[PBE+D3(BJ)] beta-TiBr3 (space group P63/mcm), Sn substituting for Ti, 1 in 6: unit-cell parameter a = 6.617 Å, lattice parameter c = 6.302 Å, mean dopant-site bond length (CN = 6) = 2.902 Å, lattice volume change on a per-atom basis = 9.077 %
[DFT-PBEsol] spinel CdGa2O4 (space group Fd-3m): unit-cell parameter a = 8.637 Å, density = 6.513 g/cm3, ⟨d_NN⟩ = 2.034 Å, mean interatomic distance between cadmium and its 4 nearest neighbouring atoms = 2.139 Å; vs experimental value: a = 8.605 Å (spinel), density 6.62 g/cm³ (spinel, X-ray density)
[DFT-PBEsol] orthorhombic TiNiSi2 (space group Pmn21): unit-cell parameter a = 3.785 Å, lattice constant b = 5.432 Å, lattice parameter c = 4.939 Å, density = 5.321 g/cm3, ⟨d_NN⟩ = 2.399 Å, minimum atomic pair distance r_min = 2.345 Å
[DFT-PBEsol] Ti2CN (space group P4/mmm), Se substituting for C, 1 in 8: unit-cell parameter a = 3.049 Å, lattice parameter c = 4.312 Å, mean dopant-site bond length (CN = 6) = 2.343 Å, lattice volume change on a per-atom basis = 4.595 %
[DFT-PBEsol] luzonite-type In0.25Ga0.75As: unit-cell parameter a = 5.767 Å
[DFT-r2SCAN] Y4MgZnS8 (space group F-43m), P substituting for S (next to 1 Zn), 6.25% P: unit-cell parameter a = 11.07 Å, avg. dopant–NN distance = 2.359 Å, lattice volume change on a per-atom basis = 0.508 %
[DFT-PBE] NaLi7O4 (space group P-43m), Ag substituting for Na, 1 in 4: unit-cell parameter a = 4.802 Å, mean dopant-site bond length (CN = 10) = 2.363 Å, lattice volume change on a per-atom basis = 1.237 %
[DFT-PBE] PtPdGe2 (space group Pmn21): unit-cell parameter a = 3.694 Å, lattice constant b = 5.815 Å, lattice parameter c = 6.235 Å
[DFT-PBEsol] PbTiO3 (space group R3m): unit-cell parameter a = 5.561 Å, density = 8.174 g/cm3, ⟨d_NN⟩ = 1.996 Å, mean interatomic distance between lead and its 12 nearest neighbouring atoms = 2.807 Å; vs experimental value: PbTiO3 (P4mm): density 7.9 g/cm³ (single crystal)
[DFT-r2SCAN] Ta3NbC4 (space group C2/m): unit-cell parameter a = 10.48 Å, lattice constant b = 3.161 Å, lattice parameter c = 5.480 Å, density = 12.70 g/cm3, ⟨d_NN⟩ = 2.231 Å, β angle of the conventional unit cell = 100.1 deg
[DFT-PBE] rhombohedral Au (space group R-3m): unit-cell parameter a = 4.678 Å, lattice parameter c = 2.852 Å, density = 18.16 g/cm3, ⟨d_NN⟩ = 2.852 Å, mean interatomic distance between gold and its 8 nearest neighbouring atoms = 2.860 Å; vs experimental value: Au (Fm-3m): density 19.31 g/cm³ (293 K)
[DFT-PBE] orthorhombic YSc2N3 (space group Cmcm), C on the N site (next to 4 Sc and 2 Y), doped with 8.33% carbon: unit-cell parameter a = 4.675 Å, lattice constant b = 13.97 Å, lattice parameter c = 4.691 Å, mean dopant-site bond length (CN = 6) = 2.360 Å, lattice volume change on a per-atom basis = 0.931 %
[DFT-PBE] BCT-ZnO: unit-cell parameter a = 5.623 Å, lattice parameter c = 3.287 Å, density = 5.201 g/cm3, ⟨d_NN⟩ = 1.971 Å, mean interatomic distance between zinc and its 4 nearest neighbouring atoms = 2.006 Å; vs experimental value: ZnO (zincite, P63mc): density 5.61 g/cm³
[DFT-PBEsol] Heusler LiPd2Ge: unit-cell parameter a = 5.999 Å; vs experimental value: a = 6.01 Å (Heusler (L2_1A type), X-ray diffraction)
[DFT-PBEsol] trigonal K2NaCl3 (space group P-3m1): unit-cell parameter a = 4.253 Å, lattice parameter c = 10.52 Å
[PBE+D3(BJ)] W2Se3Te (space group P3m1), Sb substituting for Se (site 2 of 3), 8.33% Sb: unit-cell parameter a = 3.333 Å, lattice parameter c = 13.07 Å, mean dopant-site bond length (CN = 3) = 2.743 Å, lattice volume change on a per-atom basis = 0.672 %
[DFT-PBE] Ni3Sn2Sb2 (space group C2/m): unit-cell parameter a = 12.30 Å, lattice constant b = 4.078 Å, lattice parameter c = 5.394 Å, density = 8.362 g/cm3, ⟨d_NN⟩ = 2.615 Å, β angle of the conventional unit cell = 105.3 deg
[DFT-PBEsol] YN, (001) film, about 7 Å thick: unit-cell parameter a = 3.433 Å, ⟨d_NN⟩ = 2.350 Å, height difference Δz between the highest and lowest atoms = 4.730 Å
[DFT-PBE] CrVO4-type PVO4 (space group Cmcm) (remark: not the ground state): unit-cell parameter a = 5.275 Å, lattice constant b = 7.916 Å, lattice parameter c = 6.438 Å, density = 3.606 g/cm3, ⟨d_NN⟩ = 1.623 Å, mean interatomic distance between phosphorus and its 4 nearest neighbouring atoms = 1.564 Å; vs experimental value: a = 5.232, b = 7.774, c = 6.285 Å (X-ray diffraction, on the paper's own axes)
[PBE+D3(BJ)] 2H-MoS2 (space group P63/mmc), Bi substituting for Mo, 1 in 8: unit-cell parameter a = 3.254 Å, lattice parameter c = 11.87 Å, mean dopant-site bond length (CN = 6) = 2.619 Å, lattice volume change on a per-atom basis = 5.077 %
[DFT-PBE] monoclinic ordered PtGe0.25Si0.75 (space group Pm), Cu on the Si site (site 3 of 3), 1/12 substitution: unit-cell parameter a = 5.715 Å, lattice constant b = 3.599 Å, lattice parameter c = 6.095 Å, mean dopant-site bond length (CN = 8) = 2.696 Å, lattice volume change on a per-atom basis = -0.629 %
[DFT (LDA)] cubic perovskite SrTiO3: unit-cell parameter a = 3.858 Å, density = 5.306 g/cm3, ⟨d_NN⟩ = 2.089 Å, mean interatomic distance between strontium and its 12 nearest neighbouring atoms = 2.728 Å; vs experimental value: a = 3.905 Å (cubic perovskite, bulk), density 5.11 g/cm³ (cubic)
[PBE+D3(BJ)] O1-NiO2 (space group P-3m1), Au on the Ni site, (0001)-oriented, in-plane biaxial strain of -0.5%, 1 of 9 sites doped: unit-cell parameter a = 2.804 Å, lattice parameter c = 4.420 Å, mean dopant-site bond length (CN = 6) = 2.005 Å, lattice volume change on a per-atom basis = 0.278 %
[DFT-r2SCAN] rhombohedral Al6O (space group R-3m): unit-cell parameter a = 7.372 Å, lattice parameter c = 19.15 Å